First-principles data

According to r2SCAN meta-GGA, Co8RhGe8Te7 [P1] has a volume of 17.5 Å³ per atom.
According to r2SCAN meta-GGA, Sr24Hf5SnO36 [P-3] has a volume of 15.6 Å³ per atom.
At the HSE06 hybrid DFT level, SrY2Se4 [Pnma] shows a volume of 27.8 Å³ per atom.
At the r2SCAN+U level, Ni15InSi8O32 [Cm] shows a volume of 9.5 Å³ per atom.
According to HSE06 hybrid DFT, ordered Mg0.75Hg0.25S [P-43m] has a volume of 23.4 Å³ per atom.
At the r2SCAN+rVV10 level, AlGeSe [R-3m] shows a volume of 24.2 Å³ per atom.
At the r2SCAN+rVV10 level, SrIn2Se2S2 [Fddd] shows a volume of 27.3 Å³ per atom.
As measured, KCuO (I4/mmm) has a volume of 19.82 Å³/atom (diffraction). According to HSE06 hybrid DFT, KCuO [I4/mmm] has a volume of 20.1 Å³ per atom.
At the r2SCAN meta-GGA level, Y3Au4Si4 [Immm] shows a volume of 19.6 Å³ per atom.
In experiments on TiO2 (P42/mnm), the volume is 10.41 Å³/atom (diffraction). At the r2SCAN+rVV10 level, TiO2-II shows a volume of 10.2 Å³ per atom.
At the r2SCAN meta-GGA level, HgGa4As4Se [R3m] shows a volume of 23.9 Å³ per atom.
According to r2SCAN meta-GGA, ZnGaON [Pca21] has a volume of 11.6 Å³ per atom.
According to revTPSS, Hf2TaC3 [Pnma] has a volume of 11.8 Å³ per atom.
At the r2SCAN+U level, LiAg3Mn2O6 [C2/m] shows a volume of 11.4 Å³ per atom.
According to r2SCAN+rVV10, Sc3Ga5 [Pnma] has a volume of 17.8 Å³ per atom.
Experiment gives LiF (Fm-3m) a volume of 8.17 Å³/atom (diffraction). According to r2SCAN meta-GGA, LiF [Fm-3m] (no spin) has a volume of 7.9 Å³ per atom.